Calculated properties

NaAgZnSiTe₄ (I4̄) by hybrid DFT (HSE06) (remark: without LO-TO splitting) -> maximum zone-center phonon frequency (no LO-TO splitting) 358 cm^-1
Zr2VC3 (P-3m1) by PET-OMAD-S (machine-learned potential) (remark: without LO-TO splitting) -> maximum zone-center phonon frequency (no LO-TO splitting) 650 cm^-1
CaGa₂As₂O₇ (R32) by DFT (LDA) (remark: without LO-TO splitting) -> maximum zone-center phonon frequency (no LO-TO splitting) 924 cm^-1
InGaAl₄P₂Bi₄ (Cm) by rev-vdW-DF2 (remark: without LO-TO splitting) -> maximum zone-center phonon frequency (no LO-TO splitting) 408 cm^-1
TiPt₂S₂Se₄ (P3m1) by r2SCAN+D3(BJ) (remark: without LO-TO splitting) -> maximum zone-center phonon frequency (no LO-TO splitting) 331 cm^-1
TiIrCu (Cmcm), fixed ZrIrCu cell by PET-OMAD-S (machine-learned potential) (remark: without LO-TO splitting) -> maximum zone-center phonon frequency (no LO-TO splitting) 228 cm^-1
Ge3Sn6C (R3m), at 6 GPa by DFT (r2SCAN) (remark: without LO-TO splitting) -> maximum zone-center phonon frequency (no LO-TO splitting) 568 cm^-1
cubic BN, sheared by +0.75% between the [110] and [001] axes by SevenNet-l3i5 (machine-learned potential) (remark: without LO-TO splitting) -> maximum zone-center phonon frequency (no LO-TO splitting) 810 cm^-1 [measured: unstrained BN (zinc blende, F-43m): highest zone-centre phonon 1055 cm⁻¹ (UV Raman)]
beta-W, biaxial ε∥ = +1.5%, (001) plane by hybrid DFT (HSE06) (remark: without LO-TO splitting) -> maximum zone-center phonon frequency (no LO-TO splitting) 249 cm^-1
ZnGaAlS2O2 (C2), -2% biaxial strain in the (001) plane by DFT (PBEsol) (remark: without LO-TO splitting) -> maximum zone-center phonon frequency (no LO-TO splitting) 709 cm^-1
Sc₂TiO₅ (Cmc2₁) by MACE-MPA-0 (machine-learned potential) (remark: without LO-TO splitting) -> maximum zone-center phonon frequency (no LO-TO splitting) 860 cm^-1
InAl₃PSb₃ (R3m), uniaxial strain ε = -3% along [112̄0] by hybrid DFT (HSE06) (remark: without LO-TO splitting) -> maximum zone-center phonon frequency (no LO-TO splitting) 429 cm^-1